{"formula": "rhombohedral AuCuBr6", "sg": "R-3", "xc": "PBEsol+DMFT", "maximum long-time d-shell magnetic moment in the paramagnetic phase [μ_B]": 0.002, "largest equal-time local magnetic moment of any d shell [μ_B]": 0.240}
{"formula": "CuC4N3", "sg": "Ima2", "xc": "r2SCAN+D3(BJ)", "remark": "doubtful: it relaxed to a cell whose proportions differ from the given one's by over 8%", "volume per atom [Å3/atom]": 13.6}
{"formula": "tetragonal ZrVSb", "sg": "I4/mmm", "xc": "PBEsol", "electronic density of states near the Fermi level (within about 0.2 eV) [states/eV per atom]": 0.634, "arithmetic mean of the Voigt and Reuss shear moduli [GPa]": 50.55, "aggregate Young's modulus Y (VRH) [GPa]": 135.2, "stiffness matrix element C11 [GPa]": 166.1, "stiffness matrix element C12 [GPa]": 119.0, "stiffness matrix element C13 [GPa]": 112.3}
{"formula": "MnP-type PdSi", "sg": "Pnma", "case": "under uniaxial strain of -3.6% in the [001] direction", "xc": "r2SCAN", "electronic density of states near the Fermi level (within about 0.2 eV) [states/eV per atom]": 0.246, "total energy per atom referenced to zero strain [meV per atom]": 7.588, "stress along the uniaxial loading direction (positive for tension) [GPa]": -4.502}
{"formula": "Zr2InN MAX phase", "case": "+1.5% (0001) biaxial strain", "xc": "WC", "electronic density of states near the Fermi level (within about 0.2 eV) [states/eV per atom]": 0.444}
{"formula": "tetragonal Cs2MgPbTe4", "sg": "I-42m", "xc": "PBEsol", "volume per atom [Å3/atom]": 38.2}
{"formula": "orthorhombic IrCo", "sg": "Fddd", "xc": "HSE06", "electronic density of states near the Fermi level (within about 0.4 eV) [states/eV per atom]": 0.504, "spin polarization ratio near the Fermi energy [%]": 22.30, "largest single-site spin moment (m_max) [μ_B]": 2.228}
{"formula": "monoclinic CdInGaSe2Te2", "sg": "C2", "case": "under uniaxial strain of +1.2% in the [001] direction", "xc": "MACE-MPA-0 (machine-learned potential)", "total energy per atom referenced to zero strain [meV per atom]": 0.342, "stress along the uniaxial loading direction (positive for tension) [GPa]": 0.283}
{"formula": "rhombohedral LaCuSe2", "sg": "R-3m", "xc": "HSE06", "frequency of the lowest Γ-point optical mode (negative values denote imaginary frequencies) [cm-1]": 60.25}
{"formula": "half-Heusler LiAlGe", "xc": "AM05", "volume per atom [Å3/atom]": 17.9, "measured": "volume 17.81 Å³/atom (293 K, diffraction)"}
{"formula": "cubic ZrPtPb", "sg": "F-43m", "xc": "MS2", "volume per atom [Å3/atom]": 22.1}
{"formula": "trigonal Li6OTe2", "sg": "P-3m1", "xc": "TASK", "directionally averaged hole effective mass (harmonic mean) [m₀]": 0.507}
{"formula": "orthorhombic SrCaAg2Cu2Si4", "sg": "C222", "xc": "PBEsol", "electronic density of states near the Fermi level (within about 0.2 eV) [states/eV per atom]": 0.306}
{"formula": "rhombohedral Li4CaSb2", "sg": "R-3m", "xc": "PET-OMat-S+D3(BJ) (machine-learned potential)", "stiffness matrix element C44 [GPa]": 21.38, "ν (Hill average)": 0.169, "speed of sound (longitudinal, polycrystalline) [km/s]": 4.515, "speed of sound (shear waves, polycrystal) [km/s]": 2.849, "Debye temperature ΘD from the average sound velocity [K]": 341.6}
{"formula": "monoclinic ScVO4", "sg": "P2/c", "case": "at 6 GPa", "xc": "r2SCAN", "frequency of the lowest Γ-point optical mode (negative values denote imaginary frequencies) [cm-1]": 134.3, "mean high-frequency relative permittivity": 6.114, "n_avg (long-wavelength limit, mean over directions)": 2.473}
{"formula": "monoclinic PdNiSi2", "sg": "Cm", "xc": "MVS", "electronic density of states near the Fermi level (within about 0.2 eV) [states/eV per atom]": 0.424, "⟨vF⟩ [10⁵ m/s]": 5.686}